tetragonal CuTiZr (#107) by r2SCAN => bulk modulus 122 GPa
tetragonal BaO5PdTb2 (P4/mbm) by HSE06 (remark: 4f levels left out) => calculated bandgap 3.93 eV
orthorhombic lanthanum indium oxide (#62), (121) surface by r2SCAN => surface energy per unit area 1.16 J m⁻²
MgFe2Se4 (P-1) by r2SCAN => ΔH$_{f}$ -0.61 eV atom⁻¹
Ti2GaSi3 (Amm2), (104) surface by r2SCAN => surface energy per unit area 1.79 J m⁻²
CaV2O4 (Pnma) by r2SCAN => atomic volume 10.5 Å^3/atom; vs observed: volume 10.54 Å³/atom (diffraction)
rhombohedral Hf$_{4}$CN$_{3}$ (#166), interstitial Cl (Cl$_{\mathrm{i}}$) by r2SCAN (remark: with one N atom pushed out of its site, with the framework broken) => single-atom chlorine binding energy in the host -6.18 eV
Cu2MgSiSe4 (Pmn21) by the study of doping limits (r²SCAN+rVV10, against HSE06's band edges) => n-type doping limit below the conduction band minimum 1.38 eV, p-type pinning level E$_{pin}$ − E$_{VBM}$ 0.01 eV
Cd2SeS (Pna21) by HSE06 => ΔH$_{f}$ -0.77 eV atom⁻¹
μ-Ni$_{7}$Ta$_{6}$, (10$\bar{1}$1) surface by r2SCAN => surface energy per unit area 2.81 J m⁻²
cubic Ir$_{3}$Ge$_{7}$ (#229), (321) surface by r2SCAN => workfunction 4.63 eV
orthorhombic Cu$_{2}$BaTe$_{2}$ (#62) by the study of doping limits (r²SCAN, against HSE06's band edges) => n-type doping limit below the conduction band minimum 1.095 eV, p-type pinning level E$_{pin}$ − E$_{VBM}$ -0.56 eV